Computed values

| Crystal | Symmetry | Case | experiment | Theory | Remark | Result |
|---|---|---|---|---|---|---|
| TiHfGe2O8 | P2 | neutral vacancy on the O sublattice (site 3 of 4), relative to the pure elements, supercell of 24 atoms | - | SCAN+rVV10 | doubtful: it includes the strain energy of another functional's geometry | formation enthalpy 4.5 eV |
| Si4Ge3Sn | Cmm2 | neutral vacancy on the Si sublattice (next to 2 Ge and 2 Si), relative to the pure elements, supercell of 32 atoms | - | DFT-r2SCAN | - | formation enthalpy 2.8 eV |
| Mo2BiCuO8 | P1 | neutral interstitial Bi, supercell size: 36 atoms | - | PBEsol+U | - | net spin magnetization integrated over the cell 1.001 μ_B; largest local spin magnetic moment μ_spin 0.885 μ_B |
| SrCuSb | P63/mmc | (11-20) surface, 6.7 Å film | - | DFT-HSE06 | doubtful: it includes the strain energy of another functional's geometry | specific surface energy 0.8 J/m2 |
| fluorite-type In2Au | - | Ag replacing In, 6.25% Ag-doped | - | DFT-PBEsol | - | density of states within about 0.4 eV of the Fermi energy 0.341 states/eV per atom |
| HgI2 | - | ultrathin sheet | - | BEEF-vdW | - | VBM depth below vacuum 6.7 eV |
| rhombohedral TaBiBa2O6 | - | Rh replacing Ta, 1 in every 4 substituted | TaBiBa2O6 (R-3): band gap 3.2 eV (film, 40 nm, optical absorption) | DD-r2SCANH | - | calculated widest band gap in the vicinity of the Fermi level 0.951 eV; calculated ε(lowest unoccupied) − ε(highest occupied) 0.791 eV; net spin magnetization integrated over the cell 2 μ_B; largest local spin magnetic moment μ_spin 1.213 μ_B |
| NiBa2P | R3m | neutral Ni-on-P antisite, supercell size: 28 atoms | - | DFT-PBEsol | - | density of states within about 0.4 eV of the Fermi energy 0.682 states/eV per atom |
| Mg8SiSn3 | - | (111) film, about 12 Å thick, with Hg for the outermost Mg | - | DFT-PBEsol | - | WF 4.3 eV |
| In4ZnP4S | R3m | - | - | DFT-r2SCAN | - | CBM effective mass 0.10 m₀ |
| Ge8SSe3Te4 | Pm | neutral S-on-Ge antisite (site 4 of 8), relative to the pure elements, supercell of 32 atoms | - | rVV10 | - | formation enthalpy 0.9 eV |
| Hf4ZrSSe9 | P3m1 | neutral H interstitial, 45-atom cell | - | HSE06+D3(BJ) | doubtful: the moment doesn't fit the electron count, so bands are partly filled on this k-mesh | calculated widest band gap in the vicinity of the Fermi level 0.780 eV; calculated ε(lowest unoccupied) − ε(highest occupied) 0.000 eV; net spin magnetization integrated over the cell 0.500 μ_B; largest local spin magnetic moment μ_spin 0.135 μ_B |